DFT results

| Crystal | Symmetry | Case | Method | Volume per atom [Å³ per atom] | expt. |
|---|---|---|---|---|---|
| orthorhombic carborundum (SiC) | Imm2 | 15 GPa | GFN1-xTB (tight binding) | 10.9 | SiC (R3m) at ambient pressure: volume 10.36 Å³/atom (diffraction) |